First-principles data

With EAM (force field), we obtain for Ni7PdCu2Ag2 (No. 1) a shear modulus (Hill average) of 34.14 GPa, a Young's modulus (Hill average) of 93.72 GPa, a highest zone-centre vibration of the computed cell of 258.4 cm⁻¹, an energy of mixing from Pd4CuAg and Ni4CuAg in the C2/m structure of 9.651 meV/atom, a Poisson's ratio (Hill average) of 0.373 and a longitudinal speed of sound in a polycrystal of 4.240 km/s. Calculations on Ru2Ir2Co5Pt (No. 12) with TM (remark: doubtful: it includes the strain energy of another functional's geometry) yield an energy of formation of 0.11 eV per atom. When LaVO4 (monoclinic monazite, P21/c) is measured, the band gap is 3.4 eV (powder, 300 K, diffuse reflectance). With DD-RSH-CAM, we obtain for tetragonal lanthanum vanadate (No. 141) a computed widest gap near the Fermi level of 6.043 eV and a computed gap between filled and empty levels of 6.043 eV. Calculations on MgP4 (P21/c) with r²SCAN yield an energy of formation of -0.40 eV per atom. With rVV10, we obtain for ordered In0.5Ga0.5Se0.5Te0.5 (No. 186) a bulk modulus of 27 GPa. Calculations on Sc3RuPt2 (P4/mmm) with r2SCAN+SOC yield a computed band gap of 0.00 eV. Experimentally, Y3Al5O12 (Ia-3d) has a formation enthalpy of -7177 kJ/mol (298 K, calorimetry). With GGA-PBEsol, we obtain for YAG (YAG) an energy of formation of -3.35 eV per atom. With HISS, we obtain for Cu_Au in La2Au (No. 62) (1 in 8) a density of states within about 0.4 eV of the Fermi level of 0.714 states/eV per atom. Calculations on Va_Pt^× (site 3 of 4) in ordered PtS0.25Se1.5Te0.25 (No. 8) (24-atom cell, from the pure elements) with HSE (remark: doubtful: it includes the strain energy of another functional's geometry) yield a defect formation energy of 4.25 eV. With WC, we obtain for ordered Mg0.5Cd0.5HfTiO5 (No. 8) (remark: doubtful: it includes the strain energy of another functional's geometry) an energy of formation of -3.06 eV per atom. Calculations on Au_La^× in La2Au3Zn4Ga (No. 115) (30-atom cell) with r²SCAN yield a mean outward shift of the defect site's first shell of neighbours of 0.011 Å and a largest shift of a host atom of 0.323 Å. With PET-MAD-S 1.6 (machine-learned potential), we obtain for a neutral Al vacancy (site 1 of 3) in AgAl6 (I4/mmm) (35-atom cell, Ag-rich) a defect formation energy of 0.74 eV. With SevenNet-l3i5 (machine-learned potential), we obtain for P_Se (site 4 of 4) in ordered PtS0.2Se0.8Te (No. 156) (1 in 12) (remark: doubtful: it includes the strain energy of another functional's geometry) a substitution energy of -0.01 eV. Calculations on Hf2ZrTaSe8 (No. 6) with rev-vdW-DF2 yield a volume of 24.0 Å³ per atom. Calculations on Au_Hf in tetragonal perovskite strontium hafnate (1 in 8) with GGA-PBEsol (remark: doubtful) yield a net spin moment of the cell of 0.111 μB and a largest spin moment on one atom of 0.046 μB. With r²SCAN, we obtain for MnPd5 (No. 12) (remark: not the ground state) a computed band gap of 0.00 eV. Calculations on the (110) surface of Mg5Hf3 (P4/mmm) (8.8 Å film) with r²SCAN yield a work function of 3.76 eV. With DFT-LDA, we obtain for the (110) facet of CsCl-type ScIr (6.8 Å film) (remark: doubtful: it includes the strain energy of another functional's geometry) a surface energy of 2.32 J/m². Calculations on a neutral In interstitial in Hf9TiIn2 (P4/mmm) (24-atom cell) with GGA-PBEsol yield a density of states within about 0.4 eV of the Fermi level of 0.887 states/eV per atom. Calculations on the (010) facet of Ag2CuAl2 (No. 44) (3.8 Å film) with GGA-PBEsol (remark: doubtful) yield a density of states within about 0.2 eV of the Fermi level of 0.373 states/eV per atom. With GGA-PBEsol, we obtain for ZrNb5N6 (R32) a density of states within about 0.4 eV of the Fermi level of 0.294 states/eV per atom. Calculations on Mn substituting for Ru in RuRhPt2Al4 (P4mm) (1 in 4) with r²SCAN yield a lattice constant a of 3.087 Å, a lattice constant c of 11.62 Å, a mean distance from the doped site to its 8 nearest neighbours of 2.652 Å and a change in volume per atom of 0.532 %. Calculations on Co2Pt3Cu (No. 123) with EAM (force field) yield an elastic constant C44 of 92.15 GPa, a Poisson's ratio (Hill average) of 0.372, a longitudinal speed of sound in a polycrystal of 4.290 km/s, a transverse speed of sound in a polycrystal of 1.938 km/s and an elastic Debye temperature of 277.7 K. With r²SCAN, we obtain for an atomically thin sheet of Ge6SnSe8 an ionization potential of 5.59 eV.